First-principles data

We ran HISS on HfZr$_{3}$Zn$_{2}$In$_{2}$ in I4mm, #107 and found that its calculated E$_{g}$ is 0.0 eV. We ran HSE on bct Si in I4/mmm, #139 (under uniaxial strain of +1.5% in the [001] direction) (remark: doubtful) and found that its calculated E$_{g}$ is 0.7 eV. When unstrained Si (cubic, Fd-3m) is measured, the band gap is 1.12 eV (298 K). When Cd5SeTe4 in R3m (-1% biaxial strain in the (0001) plane) is calculated with GGA-PBEsol, the calculated E$_{g}$ is 0.3 eV. In experiments on unstrained Cd5SeTe4 (alloy, F-43m), the band gap is 1.43 eV (photoluminescence). We ran HISS on In$_{4}$NAs$_{3}$ in P3m1, #156 and found that its calculated E$_{g}$ is 0.0 eV. When YOBr in P4/nmm, #129 (at the lattice parameters of LaOBr) is calculated with evGW0@PBEsol, the calculated E$_{g}$ is 5.7 eV. We ran v2-sregTM on BaIn$_{2}$SnO$_{6}$ in R3, #146 and found that its calculated E$_{g}$ is 1.4 eV. We ran r²SCAN on TiRuRh$_{2}$ in P4/mmm, #123 and found that its calculated E$_{g}$ is 0.0 eV. We ran HSE on K$_{2}$CuBr in Cmcm, #63 and found that its calculated E$_{g}$ is 0.0 eV. When Ru3RhSn8 in P422 is calculated with rev-vdW-DF2, the calculated E$_{g}$ is 0.0 eV. We ran PBE0 on B4 MgSe and found that its calculated E$_{g}$ is 4.3 eV. In the lab, MgSe (zinc blende, F-43m) shows a band gap of 4.05 eV (300 K). We ran HSE on ScTl$_{2}$InCl$_{6}$ in R3, #146 (under uniaxial strain of +3% in the [1$\bar{1}$00] direction) and found that its calculated E$_{g}$ is 3.7 eV. When Ruddlesden-Popper Ba2ZrO4 in I4/mmm (+2.25% shear strain between [110] and [001]) is calculated with HSE, the calculated E$_{g}$ is 4.6 eV. We ran GGA-PBEsol on Hg$_{2}$Zn$_{2}$SeS$_{3}$ in C2, #5 and found that its calculated E$_{g}$ is 0.4 eV. We ran HSE on CuInSnTe4 in I-4 and found that its calculated E$_{g}$ is 1.2 eV. When ZnSi in R$\bar{3}$m, #166 (at the lattice parameters of ZnAl) is calculated with HSE, the calculated E$_{g}$ is 0.0 eV. We ran HISS on AgTi$_{4}$ in I4/mmm, #139 and found that its calculated E$_{g}$ is 0.0 eV. When Ta$_{2}$V$_{3}$W in R$\bar{3}$m, #166 is calculated with r²SCAN, the calculated E$_{g}$ is 0.0 eV. We ran r²SCAN on Ti$_{3}$InB$_{4}$ in Pmmm, #47 and found that its calculated E$_{g}$ is 0.0 eV. When Ba2La4S5O3 in Cm is calculated with ωB97X, the calculated E$_{g}$ is 7.9 eV. We ran revPBE0 on GaO in Imm2, #44 (under uniaxial strain of -1% in the [010] direction) and found that its calculated E$_{g}$ is 3.6 eV. When β-Sn in I41/amd (+2.4% biaxial strain in the (100) plane, other dimensions held) is calculated with HSEsol, the calculated E$_{g}$ is 0.0 eV. As measured, unstrained Sn (I41/amd) has a band gap of 0 eV (a metal, no gap). We ran TPSS on HfTaMo2 in P4/mmm and found that its calculated E$_{g}$ is 0.0 eV. We ran GGA-PBEsol on ZrCu2Al in P63/mmc and found that its calculated E$_{g}$ is 0.0 eV. When BiTeBr in P21/m is calculated with HSE06+D3(BJ), the calculated E$_{g}$ is 1.7 eV. Measurements on BiTeBr (CdI2 type) find a band gap of 0.6 eV (approximate). When Ga2AlIn2As5 in R3m (on the lattice of Ga2AlIn2Sb5) is calculated with HISS, the calculated E$_{g}$ is 0.0 eV. We ran HSE on CaAuSb in P63mc (-2.4% uniaxial strain along [1-100]) and found that its calculated E$_{g}$ is 0.0 eV. We ran GW (G0W0 from HSE06) on Ba$_{2}$MgSe$_{2}$Cl$_{2}$ in I4/mmm, #139 (at the lattice parameters of Ba$_{2}$MgS$_{2}$Cl$_{2}$) and found that its calculated E$_{g}$ is 3.3 eV. We ran DFT-LDA on Co$_{7}$Al in Fm$\bar{3}$m, #225 (under uniaxial strain of +1.5% in the [001] direction) and found that its calculated E$_{g}$ is 0.0 eV. When Hf$_{3}$RuN$_{4}$ in Cmmm, #65 (at the lattice parameters of Hf$_{3}$TiN$_{4}$) is calculated with DFT-LDA, the calculated E$_{g}$ is 0.0 eV. When HgPbSn$_{2}$S$_{3}$Se in Pm, #6 is calculated with HSE, the calculated E$_{g}$ is 0.0 eV. When scheelite LuNbO$_{4}$ in I4$_{1}$/a, #88 is calculated with PBEsol+DMFT, the calculated E$_{g}$ is 4.9 eV. We ran r2SCAN+rVV10 on CrVO4-type InVO$_{4}$ and found that its calculated E$_{g}$ is 3.6 eV.